First-principles data

[r²SCAN+SOC] RuSiTi (Pnma), -4.5% biaxial strain in the (001) plane, other dimensions held: DOS within ~0.4 eV of EF = 0.449 states/eV per atom
[PET-OMat-S (machine-learned potential)] CoPd7 (I4/mmm): bulk elastic modulus = 156 GPa
[r²SCAN] Cl3H4PPb (R3): hole effective mass (harmonic mean over directions) = 0.267 m_e
[TASK] ordered PbZr0.5Ti0.5O3 (P4/mmm): median photon energy of the optical transitions = 7.196 eV
[PET-OMat-S (machine-learned potential)] CaIrO3-type Fe2O3, +1.2% biaxial strain in the (010) plane: strain energy per atom = 3.137 meV/atom, direction-averaged in-plane stress σip (positive for tension) = 4.064 GPa
[r²SCAN] MgPb2SSeTe (Cm): E_f = -0.8 eV/atom
[GGA-PBEsol] NbWCN (P3m1): calculated Eg = 0.0 eV
[CHGNet 0.3.0 (machine-learned potential)] F6MgMo (R-3): volume per atom = 15 A^3/atom
[rVV10] C2H10N2O5 (P21212), +0.8% biaxial strain in the (100) plane: hole effective mass (harmonic mean over directions) = 4.404 m_e, strain energy per atom = 0.180 meV/atom, direction-averaged in-plane stress σip (positive for tension) = 0.441 GPa
[PET-OMat-S (machine-learned potential)] V2Co3Cu (Amm2): lowest optical-branch frequency at the BZ center (negative for an imaginary mode) = 19.03 cm^-1
[r²SCAN] As4Cd2InV (I-4), +0.75% biaxial strain in the (001) plane: calculated Eg = 0.0 eV
[GGA-PBEsol] Rh5Co (P-3m1) (remark: without LO-TO splitting): highest Γ-point phonon frequency = 274 cm^-1
[r²SCAN] ordered Y3Ag2Al0.5Ga0.5 (C2/m), +1.6% biaxial strain in the (010) plane: length of lattice vector a = 15.60 Å, unit-cell edge length b = 5.044 Å, c = 8.993 Å, ρ = 6.091 g/cc, average nearest-neighbor distance = 3.096 Å, min. Y–1NN distance = 3.065 Å
[WC] BrFNa (I4/mmm): E_f = -2.0 eV/atom
[GW (G0W0 from HSE06)] Al2F8Hf (C2/m): calculated Eg = 6.6 eV
[r²SCAN] In4Al3Sb4As3 (Imm2): volume per atom = 30 A^3/atom
[HSE] AlLu3O6 (Cmc2_1), +3.6% biaxial strain in the (100) plane, other dimensions held: calculated Eg = 5.5 eV
[r²SCAN] LaFeO3 (Imma): E_f = -2.8 eV/atom [experimental value: LaFeO3 (Pnma): formation enthalpy -1374 kJ/mol, or -2.848 eV/atom (298 K)]
[rev-vdW-DF2] 2H-S2V (P6_3/mmc), +2.4% shear strain between [1-100] and [0001]: calculated Eg = 0.0 eV
[GGA-PBEsol] NbW2Mo4 (C2/m), at 12 GPa: volume per atom = 15 A^3/atom
[HSE] ordered Ba0.2Ca0.8Te0.6Se0.4 (Cm), +1.2% biaxial strain in the (010) plane: volume per atom = 33 A^3/atom
[GGA-PBEsol] Al3Co2Mn (P4/mmm): c13 = 132.1 GPa, c33 = 221.0 GPa, c44 = 149.9 GPa, largest on-site spin moment = 1.945 μB, magnetocrystalline anisotropy K per atom (K > 0 for an easy axis) = 0.061 meV/atom, magneto-crystalline anisotropy energy (MAE) per volume (positive values favour an easy axis) = 0.841 MJ/m³
[r²SCAN+D3(BJ)] C16H10ZnN4S4 (C2), +1% biaxial strain in the (010) plane: hole effective mass (harmonic mean over directions) = 4.246 m_e, strain energy per atom = 0.091 meV/atom, direction-averaged in-plane stress σip (positive for tension) = 0.144 GPa
[r²SCAN+rVV10] C7H10N2O2 (P-1), at 2 GPa: calculated Eg = 4.6 eV
[MS0] As3In4S4SbSn4 (R3m): DOS within ~0.4 eV of EF = 0.125 states/eV per atom
[r²SCAN] double perovskite CoNbO6Sr2 (Fm-3m) (remark: doubtful): electron effective mass m* = 0.50 m_e
[WC] KAuH3 (I4/mmm): E_f = -0.2 eV/atom
[HSE] ordered SnS0.4Se0.2Te0.4 (I4mm): 589 nm reflectivity = 57.09 %, refractive index at 589 nm = 4.241, Im(ñ) at 589 nm = 3.473, refractive index at 193 nm = 1.181, Im(ñ) at 193 nm = 1.977
[HSE] orthorhombic In2O12W3, -1.5% biaxial strain in the (001) plane: calculated Eg = 6.2 eV
[GGA-PBEsol] V2Fe2Co3 (R3m), on the lattice of Mn2Fe2Co3: magnetic moment = 0.9 μB/atom
[HSE] CuAl2-type AgIn2, +1.5% uniaxial strain along [001], other dimensions held: DOS within ~0.2 eV of EF = 0.346 states/eV per atom
[r²SCAN] Be4Bi3Na (R-3m): ρ = 6.511 g/cc, average nearest-neighbor distance = 2.603 Å, length of lattice vector a = 4.198 Å, c = 34.39 Å, average Bi-site bond length (first coordination sphere) = 2.609 Å